formula  symmetry  experiment  functional  atomic volume [A^3/atom]
BST50  I4mm, no. 107  -  MACE-MPA-0 (machine-learned potential)  13
CdMgSe2  P3m1, no. 156  -  PBEsol  27
zinc silicon nitride  R3m, no. 160  -  PBE  11
Co2Ni3Si10  Immm  -  LDA  12
Nb2W2S6TeSe  Pm  -  PBE+D3(BJ)  19
In4AsP2Sb  I-42m, no. 121  -  PBEsol  28
SiGeN2O  P2_1, no. 4  -  SevenNet-0 (machine-learned potential)  13
MoWO6  P4mm  -  PBE  14
MgSiSb2  Pna2_1, no. 33  -  MACE-MPA-0+D3(BJ) (machine-learned potential)  30
Na4K4O2I3Cl  Amm2, no. 38  -  MACE-MPA-0 (machine-learned potential)  31
GeSi5  C2/m  -  r²SCAN  21
rock-salt YN  Fm-3m  volume = 14.50 Å³/atom (diffraction)  PBEsol  14
Sb4S3Te3  P2_1/m, no. 11  -  MACE-MPA-0+D3(BJ) (machine-learned potential)  29
PtNiCo5Fe7  Amm2, no. 38  -  EAM (force field)  11
GeSb2Se2Te2  R3m, no. 160  -  rev-vdW-DF2  29
GaIn3PSb3  Pmm2, no. 25  -  r²SCAN  31